[MACE-MPA-0 (machine-learned potential)] HfAg4Au4 (space group Cm): mean atomic volume = 18.2 Å³ per atom
[EAM (force field)] intermetallic PtCo₃ (space group #69): mean atomic volume = 11.9 Å³ per atom
[PET-OMat-S (machine-learned potential)] In₂NSb (space group #26): mean atomic volume = 24.5 Å³ per atom
[DFT-r2SCAN] VCu8 (space group I4/mmm) (remark: not the ground state): mean atomic volume = 11.9 Å³ per atom
[DFT-PBEsol] MgCdZnSe₂S (space group #5): mean atomic volume = 24.3 Å³ per atom
[DFT-PBEsol] In₅GaAl₄P₆Sb₄ (space group #8): mean atomic volume = 26.2 Å³ per atom
[DFT-PBEsol] wurtzite InP (space group P63mc): mean atomic volume = 25.3 Å³ per atom [expt.: InP (F-43m): volume = 25.41 Å³/atom (diffraction)]
[BEEF-vdW] TlO₃Br (space group #160): mean atomic volume = 20.9 Å³ per atom
[DFT-PBEsol] Ti3GaN (space group P4/mbm): mean atomic volume = 13.4 Å³ per atom
[DFT-PBEsol] intermetallic LaPtGa₃ (space group #42): mean atomic volume = 19.8 Å³ per atom
[DFT-r2SCAN] indium zirconium fluoride In₂ZrF₆ (space group #12): mean atomic volume = 19.4 Å³ per atom
[DFT-r2SCAN] lanthanum nickel silicide La₃Ni₂Si₃ (space group #63): mean atomic volume = 21.9 Å³ per atom
[DFT-r2SCAN] cadmium arsenide CdAs₂ (space group #14): mean atomic volume = 27.5 Å³ per atom
[DFT-r2SCAN] Mg3Y3Ir2Au (space group P-62m): mean atomic volume = 21.1 Å³ per atom
[DFT-r2SCAN] BaAlAsPO₈ (space group #156): mean atomic volume = 14.2 Å³ per atom
[PET-OMAD-S (machine-learned potential)] intermetallic Sr₂Pt₂GaAl (space group #72): mean atomic volume = 22.7 Å³ per atom
[DFT-r2SCAN] intermetallic Sc₃PdGaSn (space group #139): mean atomic volume = 19.9 Å³ per atom
[DFT-PBEsol] scandium indium nitride Sc₂InN₃ (space group #139): mean atomic volume = 11.6 Å³ per atom
[DFT-r2SCAN] intermetallic Sr₃MgIn (space group #63): mean atomic volume = 38.8 Å³ per atom
[PET-OMAD-S (machine-learned potential)] Ti2TaSiGe5 (space group C2): mean atomic volume = 15.3 Å³ per atom
[WC] CdHg3Te4 (space group Amm2): mean atomic volume = 36.8 Å³ per atom
[PET-OMAD-S (machine-learned potential)] copper tantalum niobium antimonide Cu₂TaNb₃Sb₆ (space group #42): mean atomic volume = 19.3 Å³ per atom
[DFT-HSE06] Rb₂Na₂Pb₄SbAs₃ (space group #8): mean atomic volume = 33.4 Å³ per atom
[PBEsol0] MgCdS2 (space group P-4m2): mean atomic volume = 23.4 Å³ per atom
[DFT-r2SCAN] intermetallic Rh₂CoCu₂Al₅ (space group #38) (remark: doubtful): mean atomic volume = 12.8 Å³ per atom
[PET-OMAD-S (machine-learned potential)] Ga₃Al₃Sb₂PAs₃ (space group #8): mean atomic volume = 24.1 Å³ per atom
[DFT-r2SCAN] Ba₂UMnS₂O₄ (space group #139): mean atomic volume = 19.3 Å³ per atom
[SevenNet-l3i5 (machine-learned potential)] Cd₂TeSe (space group #26): mean atomic volume = 33.1 Å³ per atom
[PET-MAD-S 1.6 (machine-learned potential)] intermetallic CaY₂Cu₆ (space group #191): mean atomic volume = 18.5 Å³ per atom
[DFT-HSE06] Fr4Zn2Cd2Sb3As (space group Imm2): mean atomic volume = 39.2 Å³ per atom
[r2SCAN+D3(BJ)-ATM] lanthanum oxide LaO₃ (space group #63): mean atomic volume = 13.3 Å³ per atom
[DFT-r2SCAN] iridium bismuth antimonide IrBiSb (space group #14): mean atomic volume = 23.7 Å³ per atom